Within HSEsol, a neutral Ti-on-Cu antisite defect (Ti_Cu) (9-fold site) in hexagonal Ti3Cu4Si2 in P-62m, #189 (periodic cell with 27 atoms) is found to have a density of states within about 0.4 eV of the Fermi level of 0.432 states/eV per atom.

Within r2SCAN+D3(BJ), a sheet of ZrS2IBr in P-1 (2 layers) is found to have a cleavage energy of 0.2 J/m2.

Within HSE06, fluorite-type PtIn2(311) (7.7-Å-thick slab) is found to have a density of states within about 0.2 eV of the Fermi level of 0.438 states/eV per atom.

Within PBEsol, a (101)-oriented film of Sr2YCu3O6 (around 11 Å in thickness, indices relative to the ordered structure's axes, outermost Cu exchanged for Zn) (remark: doubtful) is found to have a work function of 3.4 eV.

Within HSE06, tetragonal AgZn2Ga(110) in P4/mmm, #123 (4.8-Å-thick slab) is found to have a density of states within about 0.2 eV of the Fermi level of 0.229 states/eV per atom.

A neutral Ge self-interstitial (Ge_i) in trigonal Mn2Ga2Ge in P-3m1, #164 (30-atom cell, chemical potentials of the pure elements) was studied in PBEsol, where its formation energy equals 1.2 eV.

ramsdellite TiO2(100) in Pnma, #62 (18.8-Å-thick slab) was studied in WC, where its electron affinity equals 5.2 eV. In the lab, TiO2 (rutile, P42/mnm) shows an electron affinity of 4 eV.

Within HSE06, orthorhombic Sr3Mg2Au3Sn(010) in Amm2, #38 (20.2-Å-thick slab) is found to have a density of states within about 0.2 eV of the Fermi level of 0.502 states/eV per atom.

Within GAM, tetragonal ZrNbTa2Si2 in P4mm, #99 is found to have a computed band gap of 0.0 eV.

Within r2SCAN, the neutral Ag vacancy (V_Ag) (site 4 of 5) in tetragonal Ag12Zn3Ga in P4/mmm, #123 (periodic cell with 32 atoms) is found to have a mean outward shift of the defect site's first shell of neighbours of -0.057 Å and a largest shift of a host atom of 0.127 Å.

Within r2SCAN, monoclinic AgSn2Bi in P21/m, #11 (remark: doubtful: it includes the strain energy of another functional's geometry) is found to have a formation energy of 0.2 eV/atom.

tetragonal TaCu2Al in P4mm, #99 was studied in HSE06, where its density of states within about 0.4 eV of the Fermi level equals 0.288 states/eV per atom.

The (010) surface of CuGeO3 in P21/c (13.5 Å film) was studied in PBEsol (remark: doubtful: two programs disagree under PBEsol), where its net magnetic moment equals 0.2 μB/atom.

As at the Te position (As_Te) (4-fold site) in monoclinic K2Te5 in C2/m, #12 (1 out of 20) was studied in r2SCAN, where its lattice constant a equals 11.36 Å, its lattice constant b equals 8.905 Å, its lattice constant c equals 5.829 Å, its mean distance from the doped site to its 4 nearest neighbours equals 2.875 Å and its change in volume per atom equals -1.844 %.

monoclinic OsRuFe2P4 in Pm, #6 was studied in SevenNet-0 (machine-learned potential) (remark: doubtful: it relaxed to a cell whose proportions differ from the given one's by over 8%), where its volume equals 13 Å³/atom.

monoclinic Zr2TaSnSe8 in Pm, #6 was studied in HSE06+D3(BJ) (remark: doubtful: it includes the strain energy of another functional's geometry), where its formation energy equals -1.1 eV/atom.

Mo at the Ir position (Mo_Ir) in trigonal IrGe4 in P3121, #152 (1 out of 6) was studied in rev-vdW-DF2, where its density of states within about 0.4 eV of the Fermi level equals 0.337 states/eV per atom.

Ni on a lattice site (Ni_Rh) in cubic Rh in Fm-3m, #225 (1 out of 27) was studied in r2SCAN, where its lattice constant a equals 3.795 Å, its mean distance from the doped site to its 12 nearest neighbours equals 2.673 Å and its change in volume per atom equals -0.710 %.

tetragonal Ba2Sc2O5 in P4/mmm, #123 was studied in HSE06, where its computed widest gap near the Fermi level equals 2.976 eV and its computed gap between filled and empty levels equals 2.976 eV.

tetragonal Sr2PdAg in P4/mmm, #123 was studied in PET-OMAD-S (machine-learned potential), where its shear modulus (Hill average) equals 19.27 GPa, its Young's modulus (Hill average) equals 49.64 GPa, its elastic constant C11 equals 65.46 GPa, its elastic constant C12 equals 26.43 GPa, its elastic constant C13 equals 26.02 GPa and its elastic constant C33 equals 63.63 GPa.

Cr at the Ti position (Cr_Ti) in rhombohedral BaTiO3 (doped with 25% chromium) was studied in SCAN+rVV10, where its computed widest gap near the Fermi level equals 0.954 eV and its computed gap between filled and empty levels equals 0.875 eV. In the lab, undoped BaTiO3 (P4mm) shows a band gap of 3.2 eV.

C at the P position (C_P) in rhombohedral Y8As4P3S in R-3m, #166 (1 out of 6) was studied in HSE06, where its density of states within about 0.4 eV of the Fermi level equals 0.098 states/eV per atom.

Within LDA, monoclinic Ca3HfZr2N6(100) in C2/m, #12 (14.1-Å-thick slab) is found to have an ionization energy of 3.6 eV.

trigonal Ta2Nb2CN3 in P-3m1, #164 was studied in WC (remark: doubtful: it includes the strain energy of another functional's geometry), where its formation energy equals -1.1 eV/atom.

monoclinic Ni3In4(001) in C2/m, #12 (14.7-Å-thick slab) was studied in BLYP, where its work function equals 3.6 eV.

tetragonal V3Fe2 in P4/mmm, #123 was studied in r2SCAN+rVV10 (remark: doubtful: it includes the strain energy of another functional's geometry), where its formation energy equals -0.1 eV/atom.

Pb at the Ge position (Pb_Ge) in cubic HfRu2Ge in Fm-3m, #225 (1 out of 8) was studied in PBEsol, where its substitution energy equals 1.8 eV.

Within MGGAC, InNO2 in P3121 is found to have a computed band gap of 0.8 eV.

Hf at the Cd position (Hf_Cd) in stannite Cu2CdSiTe4 (1 out of 4) was studied in HSE06 (remark: doubtful: it includes the strain energy of another functional's geometry), where its substitution energy equals 1.2 eV.

A (110)-oriented film of ordered Hf0.5Zr0.5Ag (t ≈ 7 Å, outermost Zr atoms replaced with Nb) was studied in HSE06, where its computed band gap equals 0.0 eV.

Within PET-OMat-S (machine-learned potential), neutral interstitial H (H_i) in monoclinic Cd5ZnS5Te in Cm, #8 (36-atom cell, chemical potentials of the pure elements) is found to have a formation energy of 1.0 eV.

Within rVV10, Rh at the Pt position (Rh_Pt) in rhombohedral PtSSe in R-3m, #166 (1 out of 8) is found to have a substitution energy of -0.1 eV.